Experiment gives Ag2WO4 (Fd-3m) a highest zone-centre phonon of 912 cm⁻¹ (powder, micro-Raman). Calculations on Ag2WO4 in Pnn2 with RPBE (remark: without LO-TO splitting) yield a highest phonon wavenumber at q = 0 (without LO–TO splitting) of 861 1/cm. With revPBE, we obtain for green phase BaDy2CuO5 (remark: 4f moments left out) a local spin moment on Cu of 0.54 μB. As measured, RbCaF3 (Pm-3m) has a shear modulus of 27.28 GPa (perovskite, 298 K, Hill average of measured single-crystal constants, ultrasonic pulse) and a Poisson's ratio of 0.27 (cubic perovskite, 298 K, Hill average of measured single-crystal elastic constants, ultrasonic pulse). Calculations on cubic rubidium calcium fluoride with r2SCAN+D3 yield an isotropic modulus of rigidity of 30.5 GPa, an aggregate Young's modulus of 77.6 GPa, a Poisson's ratio (polycrystalline average) of 0.272, a C11 of 126 GPa, a C12 of 22.1 GPa and a C13 of 22.1 GPa. In experiments on Cd2GeO4 (Pnma), a = 11.12, b = 6.57, c = 5.19 Å (diffraction, on the paper's own axes). Calculations on olivine-type cadmium orthogermanate in Pnma with vdW-DF-cx yield a lattice parameter a of 11.166 Å, a length of lattice vector b of 6.587 Å and a cell length c of 5.229 Å. When RbI (Fm-3m) is measured, a = 7.326 Å (fcc). Calculations on rocksalt rubidium iodide with r2SCAN+D3 yield a lattice parameter a of 7.327 Å. Calculations on ReO3-type scandium trifluoride with HSEsol yield a theoretical smallest valence-to-conduction band separation at the same k-point of 9.37 eV. Calculations on MnNi in P4/mmm with r2SCAN+rVV10 yield a magnetic moment of 2.40 μB/atom. In the lab, KIO3 (P1) shows an optical gap of 4.02 eV (single crystal, 298 K, optical absorption edge). Calculations on rhombohedral potassium iodate with HSE06+D3 yield a theoretical smallest valence-to-conduction band separation at the same k-point of 3.60 eV. With r2SCANh, we obtain for potassium hexafluoroyttrate in P2_1/c (remark: without LO-TO splitting) a highest phonon wavenumber at q = 0 (without LO–TO splitting) of 468 1/cm. Experiment gives YMnO3 (P63cm) an optical gap of 1.35 eV (powder, absorption edge). Calculations on YMO in P6_3cm (on the r2SCAN+U structure) with r2SCAN+DMFT on the frontier bands at 600 K, paramagnetic yield a theoretical bandgap of 2.60 eV. In experiments on K2Si2O5 (Cc), the volume is 15.15 Å³/atom (150 K, diffraction). Calculations on potassium disilicate in Cc with HSE06+D3 yield an average volume per atom of 14.8 Å³ per atom. Experimentally, ZrW2O8 (P213) has a bulk modulus of 104.3 GPa (0 K, resonant ultrasound). With revTPSS, we obtain for ZrW2O8 in P213 an incompressibility of 94 GPa. In the lab, Ba2YInSe5 (Cmc21) shows a = 4.252, b = 18.74, c = 13.271 Å (153 K, diffraction, on the paper's own axes). With hybrid DFT (HSE06), we obtain for Ba2YInSe5 in Cmc21 a lattice parameter a of 4.278 Å, a length of lattice vector b of 19.017 Å and a cell length c of 13.436 Å. With BLYP, we obtain for Ni2Mo3O8 in P6_3mc a ΔH_f of -1.66 eV/atom. Calculations on delafossite LaCuO2 with BLYP (remark: the highest polar mode's) yield a zone-center transverse-optic mode frequency ω_TO of 564 1/cm. Calculations on holmium manganite in P6_3cm with rev-vdW-DF2 yield an isotropic modulus of rigidity of 73.6 GPa, an aggregate Young's modulus of 192 GPa, a Poisson's ratio (polycrystalline average) of 0.304, a C11 of 222 GPa, a C12 of 110 GPa and a C13 of 128 GPa. Calculations on zirconium silicon sulfide in P4/nmm with BEEF-vdW yield an isotropic modulus of rigidity of 86.6 GPa, an aggregate Young's modulus of 210 GPa, a Poisson's ratio (polycrystalline average) of 0.214, a C11 of 255 GPa, a C12 of 69.7 GPa and a C13 of 76.5 GPa. In the lab, Co2MnSn (Fm-3m) shows a volume of 13.57 Å³/atom (diffraction). Calculations on full-Heusler Co2MnSn with HSE06+D3 yield an average volume per atom of 13.8 Å³ per atom. As measured, CuSbS2 (Pnma) has a formation enthalpy of -127 kJ/mol, or -0.329 eV per atom (at 298 K, by electromotive force measurements). With r2SCAN-L, we obtain for chalcostibite copper antimony disulfide a ΔH_f of -0.30 eV/atom. When LiGaO2 (Pna21) is measured, the volume is 10.75 Å³/atom (diffraction). With hybrid DFT (HSE06), we obtain for β-lithium gallium oxide an average volume per atom of 10.8 Å³ per atom. Calculations on inverse spinel magnesium ferrite in Imma (on the r2SCAN+U structure) with G0W0 from r2SCAN with spin-orbit coupling yield a theoretical bandgap of 2.19 eV. In experiments on Zn4Si2O7(OH)2·H2O (Imm2), the shear modulus is 27 GPa (hemimorphite, single crystal, 298 K, Voigt-Reuss-Hill average from single-crystal moduli, Brillouin spectroscopy) and the Poisson's ratio is 0.345 (single crystal, Brillouin scattering). With MS2, we obtain for hemimorphite (Zn4Si2O7(OH)2·H2O) an isotropic modulus of rigidity of 25.1 GPa, an aggregate Young's modulus of 68.6 GPa, a Poisson's ratio (polycrystalline average) of 0.366, a C11 of 112 GPa, a C12 of 86.5 GPa and a C13 of 55.4 GPa. With revPBE, we obtain for vacancy-ordered double perovskite cesium hexabromotellurate in Fm-3m a ΔH_f of -1.10 eV/atom. In experiments on BaCrO4 (Pnma), the formation enthalpy is -1428 kJ/mol, or -2.4667 eV/atom (298 K). With r2SCAN+D4, we obtain for hashemite (barium chromate) a ΔH_f of -2.62 eV/atom.